Computed values

Q: What does PBEsol give for delafossite CuInO2 (R-3m)?
A: The bulk modulus is 135 GPa.

Task: estimate the PET-OMAD-S (machine-learned potential) result for TiPt2Al (P4mm).
Answer: bulk modulus 166 GPa

Task: estimate the MACE-MPA-0 (machine-learned potential) result for TiNbCP (P4/mmm).
Answer: bulk modulus 211 GPa

Q: What does PBEsol give for MgCdTe2 (P3m1)?
A: The bulk modulus is 39 GPa.

Task: estimate the PBEsol result for BaAlSiH (P3m1).
Answer: bulk modulus 54 GPa

Q: What does LDA give for rock-salt CaO (Fm-3m) (at 8 GPa)?
A: The bulk modulus is 164 GPa.
When CaO (Fm-3m) at ambient pressure is measured, the bulk modulus is 105.9 GPa (polycrystal, 298 K, adiabatic).

Task: estimate the PBEsol result for delafossite CuGaO2.
Answer: bulk modulus 167 GPa
Experimentally, it has a bulk modulus of 202 GPa (delafossite, powder).

Task: estimate the PET-OMAD-S (machine-learned potential) result for LaYRu4Si4 (Cmmm).
Answer: bulk modulus 138 GPa